Computed values

* NpP (Fm-3m): r2SCAN volume 23.2 Å3/atom
* BaF6InV (P312): HSE06 volume 20.4 Å3/atom
* ordered Sn0.75Si0.25 (Imm2), under an applied pressure of 0.5 GPa: PBEsol volume 30.2 Å3/atom
* Y8C2BiAs3 (Amm2): r2SCAN volume 24.1 Å3/atom
* C3H3IN2O3 (P21/m), under an applied pressure of 4.5 GPa: r2SCAN+D3(BJ) volume 10.4 Å3/atom
* Mg2O7Sb2 (C2/m): PBEsol volume 13.8 Å3/atom
* Ag3AlGa2S5Se (P1): r2SCAN volume 21.9 Å3/atom
* orthorhombic Cu3Ge, uniaxially strained by +2% along [100]: PBEsol volume 12.3 Å3/atom
* Mn4NiPd (Amm2): PBEsol volume 11.0 Å3/atom
* MoTa5 (Cmmm): PBEsol volume 17.2 Å3/atom
* ordered FeSi0.25Ge0.75 (Im-3m): PBEsol volume 11.3 Å3/atom
* GaNi2S3 (Cm), ordered, space group Cm: PBEsol volume 16.0 Å3/atom
* HfMo2NbS8 (P-6m2): HSE06+D3(BJ) volume 17.9 Å3/atom
* Br6K2Ta (Fm-3m): PBEsol volume 30.6 Å3/atom
* C8H9NOTe (P-1), under an applied pressure of 1.5 GPa: rVV10 volume 9.9 Å3/atom
* CsO2I (C2/c): MACE-MPA-0 (machine-learned potential) volume 25.4 Å3/atom
* Hf2TiS4Se2 (Cm): MACE-MPA-0+D3(BJ) (machine-learned potential) volume 21.4 Å3/atom
* ScSeY (P4/nmm): MACE-MPA-0 (machine-learned potential) volume 22.0 Å3/atom
* Pt3Se7TeZr (P3m1), under an applied pressure of 1 GPa: rev-vdW-DF2 volume 22.0 Å3/atom
* C2N2Te (Cmce): rVV10 volume 21.7 Å3/atom
* Pt5PbP (P4/mmm), -2.4% biaxial strain in the (110) plane: HSE06 volume 15.8 Å3/atom
* GaSiP (R3m): PBEsol volume 20.1 Å3/atom
* bromoform (CHBr3) (P63), under an applied pressure of 2 GPa: HSE06+D3 volume 21.6 Å3/atom
* Ba2TeSe2 (I4/mmm): r2SCAN volume 34.9 Å3/atom
* AuBi2CuO2Se2 (P-4m2): r2SCAN volume 18.2 Å3/atom
* InSiTe3 (P-31m): r2SCAN+D3(BJ) volume 31.3 Å3/atom
* O2S (P1): rev-vdW-DF2 volume 17.8 Å3/atom [experiment: O2S (Aea2): volume 18.45 Å³/atom (143 K, diffraction)]
* Ni2Si3SnSr2 (Cm), uniaxially strained by -0.75% along [100]: HSE06 volume 19.5 Å3/atom
* ordered Pt3In0.5Al0.5 (P4/mmm): PBEsol volume 15.2 Å3/atom
* CuIO2Sr2 (R-3m), (0001) plane strained biaxially by -0.8%: PET-MAD-S 1.6 (machine-learned potential) volume 23.6 Å3/atom
* C16H30Si2 (P-1), under an applied pressure of 2 GPa: rVV10 volume 7.8 Å3/atom [experiment: C16H30Si2 (P-1) at ambient pressure: volume 9.78 Å³/atom (178 K, diffraction)]
* Mg2YBiO6 (R3): r2SCAN volume 12.2 Å3/atom